DFT results

1. Cu3PS4 [Pmn21], -1.5% biaxial strain in the (010) plane, other dimensions held: DFT-r2SCAN (remark: without LO-TO splitting) top zone-centre optical mode 516 cm^-1 [experiment: unstrained Cu3PS4 (Pmn21): highest zone-centre phonon 539 cm⁻¹ (298 K, A' mode, IR and Raman)]
2. VMnGa [I4mm], on the lattice of VMnAl: DFT-HSE06 (remark: without LO-TO splitting) top zone-centre optical mode 397 cm^-1
3. Mg3SSe2 [Immm, orthorhombic]: PET-OMAD-S (machine-learned potential) (remark: without LO-TO splitting) top zone-centre optical mode 257 cm^-1
4. ordered Mg0.5Hg0.5Se [I-42d, tetragonal], +1% uniaxial strain along [001]: DFT-r2SCAN (remark: without LO-TO splitting) top zone-centre optical mode 289 cm^-1
5. orthorhombic copper germanium selenide, +1% biaxial strain in the (001) plane, other dimensions held: DFT-r2SCAN (remark: without LO-TO splitting) top zone-centre optical mode 262 cm^-1
6. NaAlAsH [P63mc, hexagonal], -1% uniaxial strain along [11-20]: DFT-r2SCAN (remark: without LO-TO splitting) top zone-centre optical mode 1675 cm^-1
7. β-cristobalite SiO2 [I-42d]: PET-OMat-S+D3(BJ) (machine-learned potential) (remark: without LO-TO splitting) top zone-centre optical mode 1082 cm^-1 [experiment: SiO2 (rutile (stishovite), P42/mnm): highest zone-centre phonon 967 cm⁻¹ (Raman scattering)]
8. TaNb3V4Al4 [Pmm2, orthorhombic]: DFT-PBEsol (remark: without LO-TO splitting) top zone-centre optical mode 513 cm^-1